DFT results

Calculations on Zn4CuGaAs (P4/mmm) with SevenNet-0 (machine-learned potential) yield a volume per atom of 17 Å3/atom.
With DFT-PBEsol, we obtain for LiNbO3-type MgSiO3 (pressurized to 4.5 GPa) a volume per atom of 8 Å3/atom. Experiment gives MgSiO3 (Pbca) at ambient pressure a volume of 10.39 Å³/atom (diffraction).
Calculations on Nb2O5 (C2/m, no. 12) (ε_[100] = +0.8%, uniaxial) with DFT-r2SCAN yield a volume per atom of 17 Å3/atom. Experiment gives unstrained Nb2O5 (C2/m) a volume of 14.64 Å³/atom (diffraction).
With mBEEF, we obtain for YLiRb2Br6 elpasolite a volume per atom of 34 Å3/atom.
Calculations on Sn2Rh3IrTi2 (C222, no. 21) with DFT-PBEsol yield a volume per atom of 15 Å3/atom.
Calculations on Ga2AlInP4 (Pmm2, no. 25) with DFT-PBEsol yield a volume per atom of 21 Å3/atom.
Calculations on YTaO4 (Cmc21) with DFT-r2SCAN yield a volume per atom of 13 Å3/atom. Experimentally, YTaO4 (P2/c) has a volume of 12.25 Å³/atom (diffraction).
With r2SCAN+rVV10, we obtain for Pd3Rh (I4/mmm, no. 139) (remark: doubtful) a volume per atom of 15 Å3/atom.
Calculations on LaHf2Cu3In6 (C2/m) with DFT-PBEsol yield a volume per atom of 20 Å3/atom.
Calculations on GaAl2N3 (Imm2) with PET-OMat-S+D3(BJ) (machine-learned potential) yield a volume per atom of 11 Å3/atom.
Calculations on Y2Se3 (C2/m, no. 12) (under biaxial strain of -3% in the (001) plane) with DFT-r2SCAN yield a volume per atom of 28 Å3/atom.
Calculations on Zr3S2Se4 (R3, no. 146) (pressurized to 1 GPa) with HSE06+D3 yield a volume per atom of 24 Å3/atom.
Calculations on YPSe4 (P-1, no. 2) (pressurized to 0.5 GPa) with rVV10 yield a volume per atom of 27 Å3/atom.
Calculations on Al7Sb (P-6m2) with DFT-r2SCAN yield a volume per atom of 18 Å3/atom.
With DFT-PBEsol, we obtain for Zn2P2O7 (C2/c, no. 15) a volume per atom of 11 Å3/atom. Experiment gives Zn2P2O7 (C2/c) a volume of 10.96 Å³/atom (diffraction).
With HSEsol, we obtain for In4PtIrSr2 (Amm2, no. 38) a volume per atom of 24 Å3/atom.
With MS1, we obtain for Mg3BN3 (P4/mmm) (-2.4% uniaxial strain along [110]) a volume per atom of 11 Å3/atom. When unstrained Mg3BN3 (P63/mmc) is measured, the volume is 12.46 Å³/atom (diffraction).
With r2SCAN+D3(BJ), we obtain for AlTe (R-3m) (-0.75% biaxial strain in the (0001) plane) a volume per atom of 31 Å3/atom.
With DFT-r2SCAN, we obtain for Mo (Im-3m, no. 229) (ε_[001] = +1.5%, uniaxial) a volume per atom of 16 Å3/atom. As measured, unstrained Mo (Im-3m) has a volume of 15.59 Å³/atom (diffraction).
With DFT-PBEsol, we obtain for β-TeO3 a volume per atom of 12 Å3/atom. Experimentally, it has a volume of 11.27 Å³/atom (diffraction).
Calculations on Li4OBr2 (I4/mmm) with LAK yield a volume per atom of 15 Å3/atom.
Calculations on Co2Si2Ge (P-3m1, no. 164) with DFT (LDA) yield a volume per atom of 12 Å3/atom.
Calculations on GaBP2 (P3m1, no. 156) with DFT-HSE06 yield a volume per atom of 16 Å3/atom.
With r2SCAN+D3(BJ), we obtain for AsSbSeTe2 (C2/m, no. 12) a volume per atom of 29 Å3/atom.
Calculations on trirutile-type Bi2MgO6 (under biaxial strain of +0.5% in the (001) plane) with DFT (LDA) yield a volume per atom of 13 Å3/atom.
With SevenNet-0 (machine-learned potential), we obtain for PtSn2HfS8 (C2/m, no. 12) a volume per atom of 23 Å3/atom.
With HISS, we obtain for ordered Ta5Mo0.5W0.5 (P-1, no. 2) a volume per atom of 18 Å3/atom.
Calculations on IrRu4Ti3 (R-3m, no. 166) with SCAN yield a volume per atom of 14 Å3/atom.
Calculations on BaTa2O6 (P4/mmm) with r2SCAN+rVV10 yield a volume per atom of 14 Å3/atom.
With DFT-r2SCAN, we obtain for Al3InP2Sb2 (C2, no. 5) a volume per atom of 26 Å3/atom.
With HSEsol+SOC, we obtain for W3Ru (Pm-3n) a volume per atom of 15 Å3/atom.
Calculations on Co3Ru (R-3m, no. 166) with SevenNet-l3i5 (machine-learned potential) yield a volume per atom of 12 Å3/atom.